First-principles data

W5N6 (space group P63/mcm), (11-20) surface; r2SCAN+rVV10; WF: 5.19 eV
alpha-Ga₂O₃; r2SCAN's bands fitted to HSE06's (with spin-orbit coupling); Eg used (HSE06+SOC): 4.64 eV
ZnGaSnSb₃ (space group Imm2); Meep, on r2SCAN+rVV10; WGP extinction ratio at 193 nm: 11.2 dB; wire-grid polarizer transmittance at 193 nm: 28 %
Sr(VO)₂(PO₄)₂ (space group Fdd2); r2SCAN+U; average volume per atom: 11.5 Å³ per atom [experimental value: volume = 11.50 Å³/atom (293 K, diffraction)]
Mg₄Nb₂O₉ (space group P3̄c1); TASK; computed TASK lowest direct band gap minus fundamental band gap: 0.00 eV
Y3Hf2N4 (space group C2/m); r2SCAN; average volume per atom: 15.0 Å³ per atom
Sc4CoRu (space group I422); Meep, on r2SCAN; WGP extinction ratio at 193 nm: 10.6 dB; wire-grid polarizer transmittance at 193 nm: 27 %
Hf2Ni2P3 (space group C2/m), (001) surface, no spin; r2SCAN; surface energy per unit area: 1.35 J m⁻²
Al2SiTe (space group I-42d), temperature: 600, carriers: electrons, doping: 19; r2SCAN; ratio of the maximum n-type power factor along the best axis to the worst-axis power factor at the same carrier concentration (AMSET, 600 K): 2.2; zT_max (n-type, 600 K, assumed κ_lat): 0.97; electron DP constant: 2.3 eV; AMSET input high-frequency relative permittivity: 9.7
Na₄SnO₄(011) surface (space group P1̄); r2SCAN+rVV10; ionization potential (IP): 4.79 eV
1T-NbTe₂; r2SCAN+rVV10, with independent particles; k (film, λ = 365 nm): 1.66; film RI at 365 nm: 3.22
AgGa5S8 (space group P-42m); HSE06; computed Eg: 2.33 eV
Hf₂ZnN (space group Cmcm); r2SCAN+rVV10; bulk modulus K: 169 GPa
MoB₃ (space group R3̄m); r2SCAN; transport spin polarization (negative if minority spins dominate): 0.00 %; lowest plasma frequency ωp along any direction: 2.96 eV; largest principal value of the plasma frequency tensor: 3.00 eV; resistivity–MFP product: 31.3 10⁻¹⁶ Ω m²; ρλ along the best axis: 30.4 10⁻¹⁶ Ω m²; ρλ along the worst axis: 33.3 10⁻¹⁶ Ω m²
Ba₂Cd₃Bi₄(100) surface (space group Cmce); r2SCAN (remark: perhaps lowered by a distortion); surface energy per unit area: 0.39 J m⁻²
normal spinel ZnFe₂O₄; HSE06; κ-weighted median phonon MFP (HSE06, BTE, 300 K): 144.7 nm; Γ_4ph/Γ_total of heat-carrying modes (300 K, BTE, HSE06): 6.6 %